DFT results

PBEsol run on RuGaCl6 in R-3, +3% biaxial strain in the (0001) plane finished: volume per atom = 21.0 Å³/atom
r2SCAN run on CuPdAu7 in P312 finished: volume per atom = 16.7 Å³/atom
r2SCAN-L run on Sr2Zn3Al5 in P-4m2, +3% biaxial strain in the (110) plane finished: volume per atom = 21.7 Å³/atom
PBEsol run on Pb5SSe2Te2 in R-3m, R-3m order with 29% unlike pairs finished: volume per atom = 29.7 Å³/atom
MACE-MPA-0 (machine-learned potential) run on Zr4Si4Te2SeS in Ama2 (remark: doubtful: it relaxed to a cell whose proportions differ from the given one's by over 8%) finished: volume per atom = 20.9 Å³/atom
SOGGA run on Sc2Ni2Zn in Immm finished: volume per atom = 15.3 Å³/atom
PET-OMAD-S (machine-learned potential) run on NbVO5 in P4/nmm finished: volume per atom = 13.4 Å³/atom
PBEsol run on Sc2AlB2N5 in R3m, at 1.5 GPa finished: volume per atom = 10.8 Å³/atom
PBEsol run on Pb3Cd2S3Te2 in R3m, +1.5% uniaxial strain along [1-100] finished: volume per atom = 26.2 Å³/atom
PBEsol run on La4Ni3O8 (La438) in I4/mmm, at 6 GPa finished: volume per atom = 12.7 Å³/atom [experiment: La4Ni3O8 (I4/mmm) at ambient pressure: volume = 13.72 Å³/atom (diffraction)]
HISS run on V6MnCo in Cmmm, at 10 GPa finished: volume per atom = 11.5 Å³/atom
r2SCAN+D3(BJ) run on C8H7SbS2 in P2_1 finished: volume per atom = 13.3 Å³/atom
PBEsol run on La4Tl3 in R-3 finished: volume per atom = 30.1 Å³/atom
MS1 run on Ca3AlNSb2 in Immm finished: volume per atom = 23.5 Å³/atom
r2SCAN run on RbLiCuAs in P2_1/m, +3% biaxial strain in the (001) plane finished: volume per atom = 26.2 Å³/atom
vdW-DF2 run on Ag2O in R-3m, +3.6% biaxial strain in the (0001) plane finished: volume per atom = 17.2 Å³/atom [experiment: unstrained Ag2O (Pn-3m): volume = 17.50 Å³/atom (diffraction)]
MACE-MPA-0 (machine-learned potential) run on Au7AgCuSn3 in Imm2 finished: volume per atom = 19.1 Å³/atom
LDA run on Ag2CuAl4 in R3m finished: volume per atom = 15.0 Å³/atom
HSE12s run on SrIn in R-3m, started as CuPt type finished: volume per atom = 37.2 Å³/atom
r2SCAN run on CoNiCu4Al4 in Cm, +0.5% uniaxial strain along [001] finished: volume per atom = 13.0 Å³/atom
PBEsol run on LaPtIn4Ga2 in P4/mmm, -3% biaxial strain in the (001) plane finished: volume per atom = 21.7 Å³/atom
PBEsol run on HfAu2 in I4/mmm finished: volume per atom = 17.9 Å³/atom
MACE-MPA-0 (machine-learned potential) run on ZrCrSi4C6 in Pmm2 finished: volume per atom = 11.3 Å³/atom
r2SCAN run on Pt3AuSn8 in R-3 finished: volume per atom = 23.9 Å³/atom